crystal; symmetry; system; method; remark; mean atomic volume [A^3/atom]; measured
RhAgCuAl; F-43m; -; MS2; -; 13.9; -
ErS; Fm-3m; -; MACE-MPA-0 (machine-learned potential); not the ground state; 20.4; volume 20.15 Å³/atom (diffraction)
KAuS; Cmcm; -; SevenNet-0 (machine-learned potential); doubtful: it relaxed to a cell whose proportions differ from the given one's by over 8%; 30.1; volume 26.89 Å³/atom (diffraction)
WVS2Se2; P3m1; -; rev-vdW-DF2; -; 18.9; -
In3Sn; Cm; -; r2SCAN meta-GGA; -; 29.5; -
PtPd; Pm-3m; -; DFT (PBEsol); -; 14.9; -
AuTlTe2; I-4m2; -; DFT (PBEsol); -; 28.6; -
ScGaN2; R-3m; +1% biaxial strain in the (0001) plane; DFT (PBEsol); -; 10.4; -
LuSi2NbO8; I-4m2; +3.6% biaxial strain in the (100) plane; MACE-MPA-0 (machine-learned potential); -; 11.8; -
Y2FeAlO6; Fm-3m; at 5 GPa; SevenNet-l3i5 (machine-learned potential); -; 10.6; -
KLaTi2O6; I-42m; +1.5% biaxial strain in the (001) plane; DFT (PBEsol); -; 11.9; -
HfZr2TiO8; C222; -1.6% uniaxial strain along [001]; DFT (PBEsol); -; 13.4; -
In2SeS; P-6m2; -; PBE+D3(BJ); -; 27.9; -
WGe; P-6m2; -; AM05; -; 15.6; -
Pd3Ni5; Pm; +1.2% biaxial strain in the (001) plane; DFT (PBEsol); -; 12.4; -
Ta2W2Se5Te3; P3m1; +3% biaxial strain in the (0001) plane; rev-vdW-DF2; -; 24.1; -
Sr2HfRuO6; C2/m; +2% biaxial strain in the (001) plane; DFT (PBE); -; 13.4; -
Si2CGe; R3m; +1% uniaxial strain along [0001]; DFT (PBE); -; 15.4; -
Li3Al2; R-3m; +3% biaxial strain in the (0001) plane; RPBE; -; 17.6; -
rock-salt RbBr; -; at 3 GPa; revTPSS; -; 36.3; RbBr (Fm-3m) at ambient pressure: volume 40.65 Å³/atom (diffraction)
Sn2SiGeO8; Cmmm; -; SevenNet-0 (machine-learned potential); -; 10.7; -
Cd2TeSe; P-4m2; -2.4% biaxial strain in the (110) plane; r2SCAN meta-GGA; -; 31.4; -
HfTiO4; C2/m; +1.5% uniaxial strain along [010]; DFT (PBEsol); -; 12.8; -
Ru5NiGe3Si3; Imm2; -; DFT (PBEsol); -; 12.8; -
gray tin (Sn); -; at 1.5 GPa; MACE-MPA-0 (machine-learned potential); -; 34.5; Sn (Fd-3m) at ambient pressure: volume 34.19 Å³/atom (diffraction)
fcc Ir; Fm-3m; -; r2SCAN meta-GGA; -; 14.3; volume 14.15 Å³/atom (diffraction)
B1 TiC; -; at 2 GPa; DFT-LDA; -; 9.6; TiC (Fm-3m) at ambient pressure: volume 10.13 Å³/atom (diffraction)
GeBi2Sb2Te7; P-3m1; -; DFT-LDA; -; 30.3; -
PbSiN2; P3m1; +1% biaxial strain in the (0001) plane; r2SCAN+rVV10; -; 15.4; -
Ga4As3P; Cm; -2% biaxial strain in the (001) plane; DFT (PBEsol); -; 21.4; -
Ru2PtNi; P4/mmm; -; RPBE; -; 13.9; -
delta-WN; -; +3.6% uniaxial strain along [1-100]; DFT-LDA; -; 10.1; unstrained WN (P-6m2): volume 10.23 Å³/atom (diffraction)